| crystal | space group | case | functional | remark | result | observed |
|---|---|---|---|---|---|---|
| Al4CoNi2Pt | No. 38 | - | MACE-MPA-0 (machine-learned potential) | - | heat of formation -0.71 eV/atom | - |
| Cd4Se7TeZn4 | No. 25 | - | SOGGA | doubtful: it includes the strain energy of another functional's geometry | heat of formation -0.52 eV/atom | - |
| Cl | No. 64 | +1.5% uniaxial strain parallel to [100] | HSE06+D3 | doubtful: the cell may not be fully relaxed | b 4.440 Å; lattice parameter c 8.429 Å; density 1.839 g/cc; mean ε_trans -0.205 % | Cl (Cmce): a = 6.223, b = 4.456, c = 8.178 Å (100 K, diffraction, on the paper's own axes); unstrained Cl2 (solid, Cmce): density = 2.038 g/cm³ (solid at melting point) |
| W4SeTe7 | Pm | - | r2SCAN+rVV10 | - | heat of formation -0.14 eV/atom | - |
| GaN3SiZn | No. 9 | - | DD-r2SCANH | - | energy at which optical absorption first reaches 10 per micrometre 5.927 eV; 589 nm reflectivity 12.67 %; refractive index at 589 nm 2.106; imaginary refractive index (589 nm) 0.000; refractive index at 193 nm 2.609; imaginary refractive index (193 nm) 0.202 | - |
| Ag2As2AuK3 | No. 12 | under biaxial strain of +1.2% in the (001) plane | PET-OMat-S (machine-learned potential) | - | volume per atom 29.4 Å^3/atom | - |
| SeTe3W2 | No. 6 | under biaxial strain of +2.25% in the (001) plane | revTPSS | - | density of states N(E) averaged over approximately EF ± 0.2 eV 0.234 states/eV per atom | - |
| C9Si2Sn | No. 115 | - | HSE06 hybrid DFT | doubtful | calculated lowest direct band-gap energy E_dir 0.945 eV | - |
| CrIrTiZn | No. 216 | -1% uniaxial strain parallel to [001] | DFT (PBEsol) | - | magnetic moment 0.73 μB/atom | - |
| Ni2Si6Ti | No. 164 | under biaxial strain of -2% in the (0001) plane | MACE-MPA-0 (machine-learned potential) | - | volume per atom 14.1 Å^3/atom | - |
| Ti8Fe3Ag | P4/mmm | - | r2SCAN meta-GGA | - | density of states N(E) averaged over approximately EF ± 0.4 eV 0.881 states/eV per atom; G_Hill 72.94 GPa; Young's modulus (Voigt–Reuss–Hill average) 187.7 GPa; elastic stiffness c11 290.9 GPa; elastic stiffness c12 67.67 GPa; elastic stiffness c13 97.39 GPa | - |
| Cl6CsInZn | No. 149 | - | DFT (PBEsol) | - | electron effective mass m* 0.70 m0 | - |